DFT results

crystal	symmetry	system	theory	remark	result	observed
SrPbO2	C2/c	-	r²SCAN	-	bulk modulus K 65 GPa	-
Cs2NpO4	#139	-	r2SCAN+U	-	bulk modulus K 45 GPa	-
Sc4Ir7Ga6	#229	-	r2SCAN+rVV10	-	rigidity modulus 80 GPa; E 210 GPa	-
TaFe2B2	I4/mmm	-	a learned potential, on slabs that it relaxed and DFT didn't	-	average surface energy of the equilibrium crystal shape from slabs relaxed with a machine-learned potential rather than DFT 3.236 J/m2; surface area share of the dominant form in the equilibrium morphology (slabs relaxed by ML potential, not DFT) 39 %; Wulff shape flatness (MLIP-relaxed slabs, no DFT relaxation) 1; equilibrium crystal shape (ECS) elongation from MLFF-relaxed slabs without DFT relaxation 1.07; sphericity of the equilibrium crystal shape from slabs relaxed with a machine-learning potential rather than DFT 0.96	-
MgHf2	#139	-	r²SCAN	-	heat of formation 0.0 eV atom⁻¹	-
Zn3Al2Se6	C2	-	r2SCAN+rVV10	-	bulk modulus K 52 GPa	-
warwickite-type MgGaO(BO3)	-	-	r2SCAN+rVV10	-	computed band gap Eg 4.1 eV	-
Hf2MoIn	#123	(001) face	r²SCAN	-	ΔE_O* (r2SCAN) -2.72 eV; ΔE_C* (r2SCAN) 0.46 eV; E_ads(C) − E_ads(O) (r2SCAN) 3.173 eV	-
Mn5Pd	#65	-	r²SCAN	-	magnetic moment 0.0 μ_B/atom	-
Ti5CuBi3	#193	(21-30) face	r2SCAN+rVV10	-	work function 4.1 eV	-
CdGa4As4S	#160	-	the study of doping limits (r2SCAN, against HSE06's band edges)	-	n-type doping limit below the conduction band minimum -0.18 eV; EF − EV at the p-type doping limit -0.23 eV; higher of the two doping limits, each measured into the gap from its band edge -0.18 eV	-
SrCu4Ag	#65	-	r²SCAN	-	rigidity modulus 33 GPa; E 88 GPa	-
MgCdTe2	#160	-	derived from HSE06, and from the study of doping limits (r2SCAN+rVV10, against HSE06's band edges)	-	energy difference between the n-type and p-type doping limits 2.18 eV	-
WPd7	#139	(114) face	PBEsol	-	surface energy per unit area 1.8 J/m2	-
Sr4ZrO6	#167	-	r²SCAN	-	electronic contribution to the dielectric constant from r2SCAN 3.74	-
Cu2ZnSnTeSe3	P1	(100) surface	r2SCAN+rVV10	-	surface energy per unit area 0.5 J/m2	-
scheelite-type BaMoO4	-	-	derived from HSE06, and from the study of self-trapping (r2SCAN, with the carrier's self-interaction removed), with any spin-orbit correction	-	computed electron polaron level relative to the valence band maximum, with any spin-orbit correction to Eg 3.62 eV	-
BaZnOS	#186	-	r²SCAN	-	magnetic moment 0.0 μ_B/atom	-
ScIn2Se4	#166	-	r2SCAN+rVV10	-	bulk modulus K 35 GPa	-
NbCuGa	#38	(001) face	the study of adsorption in HSE06 (starting from r2SCAN's structures)	on one of two sides that nearly tie	DFT-HSE06 adsorption energy of atomic sulfur -2.513 eV	-
Nb4Ge2C	Fd-3m	(111) surface	r²SCAN	-	surface energy per unit area 2.0 J/m2	-
YNi2Ga5	#71	-	PBEsol	-	magnetic moment 0.0 μ_B/atom	-
thiospinel CuHf2S4	-	-	r2SCAN+rVV10	-	volume per atom 19 Å³ per atom	-
Cu3AsSe3S	#8	-	HSE06	-	computed band gap Eg 0.0 eV	-
Cs2AuZn2	P3m1	-	rev-vdW-DF2	-	heat of formation -0.2 eV atom⁻¹	-
Sc6Os7Al16	#225	(311) face	r2SCAN+rVV10	-	surface energy per unit area 2.2 J/m2	-
RbScO2	#194	-	HSE06	-	volume per atom 15 Å³ per atom	volume 14.63 Å³/atom (diffraction)
CuAl31Bi16P16	C2	-	HSE06	-	computed band gap Eg 0.4 eV	-
SrTa4O11	#182	-	HSE06	-	computed band gap Eg 5.1 eV	-
SrCd15Be8O24	#1	-	r2SCANh	-	computed band gap with SOC 2.08 eV; ρ 6.38 g cm⁻³; decomposition energy ΔEd (compound minus competing phases) 90 meV/atom	-
Ag3CuIr4(SO4)8	C2/m	-	HSE06	-	computed band gap Eg 3.0 eV	-
GaMo4Te4Se4	#216	-	HSE06	-	computed minimum direct band gap 0.98 eV	-